orthorhombic Ti5C4N (Immm)
functional: GFN1-xTB (tight binding)
volume: 9.7 Å³/atom

tetragonal AgAl5 (P4/mmm)
functional: DFT-r2SCAN
volume: 16.1 Å³/atom

orthorhombic MgZnSe2 (Pmm2)
functional: DFT-PBEsol
remark: doubtful: it relaxed to a cell whose proportions differ from the given one's by over 8%
volume: 24.2 Å³/atom

tetragonal Pd8CuAuIn6 (I4/mmm)
functional: PET-OMat-S (machine-learned potential)
volume: 17.3 Å³/atom

monoclinic Ga6AlN2As5 (Cm), -3.6% [010] uniaxial strain
functional: DFT-PBEsol
volume: 18.5 Å³/atom

cubic Sn3Bi4 (P-43m), 2 GPa
functional: DFT-r2SCAN
volume: 35.9 Å³/atom

La3Te4 (R-3m)
functional: optB88-vdW
volume: 38.0 Å³/atom
experiment: La3Te4 (I-43d): volume = 31.79 Å³/atom (diffraction)

Ni3Ti-type ZrPd3
functional: DFT-r2SCAN
volume: 16.0 Å³/atom
experiment: volume = 15.74 Å³/atom (diffraction)

tetragonal Zn3CdSn2O6 (P4mm)
functional: rev-vdW-DF2
volume: 15.5 Å³/atom

monoclinic HfSn2Te6 (C2/m)
functional: r2SCAN+D3(BJ)
volume: 32.3 Å³/atom

cubic Sr4In6O12S (I-43m)
functional: DFT-r2SCAN
volume: 22.4 Å³/atom

Na2MnF6 (P-31m), spins ferromagnetic
functional: DFT-PBEsol
volume: 12.5 Å³/atom

Rn (P63/mmc)
functional: DFT (LDA)
volume: 54.8 Å³/atom

cubic trilithium phosphate (Li3PO4) (P-43m)
functional: MACE-MPA-0 (machine-learned potential)
volume: 10.1 Å³/atom
experiment: Li3PO4 (Pnma): volume = 9.83 Å³/atom (diffraction)

tetragonal LaAgS (P4/nmm)
functional: r2SCAN+D3(BJ)
volume: 26.6 Å³/atom

CaSiN2 (I-42d)
functional: MACE-MPA-0 (machine-learned potential)
volume: 12.2 Å³/atom
experiment: CaSiN2 (Pbca): volume = 12.11 Å³/atom (150 K, diffraction)

antiperovskite Ca3SnO, 1 GPa
functional: r2SCAN50
volume: 21.9 Å³/atom
experiment: Ca3SnO (Pm-3m) at ambient pressure: volume = 22.59 Å³/atom (diffraction)

cubic Hf4NiPd7Zn4 (P-43m)
functional: DFT-PBEsol
volume: 15.5 Å³/atom

monoclinic Sn2SSe3 (C2/m), C2/m ordering, 39% unlike pairs
functional: SevenNet-l3i5+D3(BJ) (machine-learned potential)
volume: 30.9 Å³/atom

Au2ZnGa3 (Pn-3m)
functional: DFT-r2SCAN
volume: 18.5 Å³/atom

Hf4RuAg3 (P4/mmm)
functional: PET-OMat-S (machine-learned potential)
volume: 19.1 Å³/atom

tetragonal magnesium telluride (MgTe) (P4_2/mnm), -1% [100] uniaxial strain
functional: DFT-PBEsol
volume: 34.8 Å³/atom
experiment: unstrained MgTe (P63mc): volume = 33.00 Å³/atom (diffraction)

tetragonal barium orthotitanate (Ba2TiO4) (I4/mmm)
functional: DFT-r2SCAN
volume: 15.3 Å³/atom
experiment: Ba2TiO4 (P21/c): volume = 17.65 Å³/atom (diffraction)

rhombohedral Nb7Ni (R-3m)
functional: PET-OMat-S (machine-learned potential)
volume: 17.5 Å³/atom